First-principles data

Task: estimate the r²SCAN+D3(BJ) result for rhombohedral Sb2Se3.
Answer: calculated minimum direct energy gap 0.146 eV
Measurements on Sb2Se3 (phase not stated) find a smallest direct gap of 1.17 eV (polycrystal, stoichiometric).

Task: estimate the DFT-PBE result for the (010) surface of IrPtSi2 (P21/m) (7.1 Å film) (remark: doubtful: it includes the strain energy of another functional's geometry).
Answer: E_surf 1.90 J m⁻²

Q: What does MACE-MPA-0 (machine-learned potential) give for tetragonal LaNbO4?
A: The volume is 14.5 Å³ per atom.
In experiments on LaNbO4 (C2/c), the volume is 13.95 Å³/atom (diffraction).

Q: What does DFT-PBEsol give for the (11-20) face of InGaAs2 (No. 156) (slab thickness = 8.3 Å)?
A: The calculated bandgap is 1.24 eV.
In the lab, Ga0.5In0.5As (alloy, F-43m) shows a band gap of 0.72 eV (polycrystal, 300 K, direct, n = 5e16 to 2.5e18 cm-3, photoconductivity).

Task: estimate the DFT-PBE result for the (11-20) face of GaAs (No. 194) (slab thickness = 5.6 Å).
Answer: work function φ 5.07 eV
Experiment gives GaAs (F-43m) a work function of 4.8 eV.

Q: What does DFT (r2SCAN) give for the (010) face of Na3In2CoO6 (No. 12) (slab thickness = 14.1 Å)?
A: The electron affinity (EA) is 2.90 eV.

Task: estimate the DFT-PBEsol result for a neutral O interstitial defect (O_i) in WCrSi4 (No. 12) (36-atom supercell, referenced to the pure elements).
Answer: defect formation energy 1.33 eV

Task: estimate the PW91 result for the (100) face of TaW (No. 12) (slab thickness = 6.4 Å).
Answer: density of states within about 0.2 eV of the Fermi energy 1.167 states/eV per atom

Q: What does PBE+D3(BJ) give for PbCdSSe (No. 160)?
A: The calculated max. energy gap near E_F is 0.583 eV and the calculated occupied-unoccupied gap is 0.583 eV.

Task: estimate the PBE+D3(BJ) result for a neutral Sn monovacancy (V_Sn) in TaSnSe4 (No. 10) (24-atom supercell, referenced to the pure elements).
Answer: defect formation energy 2.04 eV

Q: What does DFT-PBE give for a neutral Mg vacancy in MgCdTe2 (P3m1) (36-atom cell, from the pure elements) (remark: doubtful: it includes the strain energy of another functional's geometry)?
A: The defect formation energy is 3.53 eV.

Task: estimate the DFT-PBEsol result for Cd2HgSeTe2 (P3m1) (remark: without LO-TO splitting).
Answer: ω_max(Γ) 180 cm⁻¹

Task: estimate the DFT (r2SCAN) result for the (010) face of HfVSi4 (No. 38) (slab thickness = 3.6 Å).
Answer: calculated bandgap 0.00 eV

Q: What does RPBE give for a (11-20) film of CoAg (roughly 8 Å in thickness, outermost Ag sites occupied by Cu)?
A: The density of states within about 0.2 eV of the Fermi energy is 0.952 states/eV per atom, the electron spin polarization in an energy window around E_F is -66.15 % and the maximum local spin moment is 1.802 μ_B.

Q: What does DFT-PBEsol give for YCl3 (No. 176)?
A: The highest Γ-point phonon frequency of the simulation cell is 268.0 cm⁻¹.

Q: What does PBE+D3(BJ) give for a P substitutional on Se (P_Se) (site 2 of 4) in In3GaSe4 (No. 156) (1/16 substitution)?
A: The lattice parameter a is 3.979 Å, the lattice parameter c is 16.35 Å, the mean distance between the dopant and its 3 nearest neighbours is 2.505 Å and the change in cell volume per atom is -1.134 %.